DFT results

- ScInN2 [P4/mmm]: rSCAN mean electron effective mass 0.14 m_e
- Al$_5$AgS$_8$ [F$\bar{4}$3m, no. 216], under 9 GPa: optB88-vdW mean electron effective mass 0.26 m_e
- 1T-TaSe$_2$ [P$\bar{3}$m1, no. 164], (0001) in-plane biaxial strain of -1.5%: PBE+D3(BJ) (remark: without LO-TO splitting) highest zone-center phonon frequency 275 cm-1
- InI, two-dimensional (2D) nanosheet, ΔL/L$_0$ = +1% along the in-plane direction orthogonal to a shortest lattice vector, other dimensions clamped: PET-OMAD-S (machine-learned potential) energy relative to the unstrained cell 0.287 meV/atom, uniaxial stress, positive in tension 0.159 N/m
- MnP-type PdSi [Pnma, no. 62]: GGA-PBEsol formation energy -0.63 eV/atom; vs lab value: formation enthalpy -57.8 kJ/mol, or -0.3 eV/atom
- hcp Cu [P63/mmc], -2% biaxial strain in the (0001) plane: PET-OMAD-S (machine-learned potential) volume 11.0 Å³/atom; vs lab value: unstrained Cu (Fm-3m): volume 11.81 Å³/atom (diffraction)
- Pb2HfGeN4 [Cm], +3% uniaxial strain along [100]: GGA-PBE longest distance from Hf to its first shell of neighbours 2.076 Å, mean transverse strain -0.675 %
- Bi$_3$AlGa$_2$ [P6$_3$mc, no. 186]: PET-OMat-S (machine-learned potential) (remark: without LO-TO splitting) highest zone-center phonon frequency 266 cm-1